Computed values

Q: What does r2SCAN+rVV10 give for CsYHgSe3 (space group Cmcm)?
A: The ΔH_f is -1.5 eV per atom.

Task: estimate the r2SCAN+rVV10 result for Pt5CdAs (space group P4/mmm, #123).
Answer: ΔH_f -0.3 eV per atom

Task: estimate the optB88-vdW result for zirconium silicon telluride (space group P4/nmm, #129).
Answer: ΔH_f -0.8 eV per atom

Task: estimate the r2SCAN+rVV10 result for V2Ga5 (space group P4/mbm).
Answer: ΔH_f -0.3 eV per atom
In experiments on it, the formation enthalpy is -0.172 eV/atom (powder, 298 K, direct synthesis calorimetry).

Q: What does optB86b-vdW give for YGeTe3 (space group R-3)?
A: The ΔH_f is -0.7 eV per atom.

Q: What does DFT (PBE) give for Ag2YBiS4 (space group R-3m)?
A: The ΔH_f is -0.8 eV per atom.

Q: What does r2SCAN meta-GGA give for MgRhH (space group P4/mmm, #123)?
A: The ΔH_f is -0.5 eV per atom.

Q: What does r2SCAN meta-GGA give for Ti2Be2Ge (space group Cmmm, #65)?
A: The ΔH_f is -0.4 eV per atom.

Task: estimate the r2SCAN+D4 result for AgNb2Se4 (space group P3m1).
Answer: ΔH_f -0.8 eV per atom

Q: What does DFT (PBEsol) give for LaPd3Be2 (space group P6/mmm, #191)?
A: The ΔH_f is -0.7 eV per atom.

Q: What does vdW-DF3-opt2 give for PbGe4S5 (space group Amm2, #38)?
A: The ΔH_f is -0.3 eV per atom.

Task: estimate the rev-vdW-DF2 result for 2H-LiNbS2.
Answer: ΔH_f -1.4 eV per atom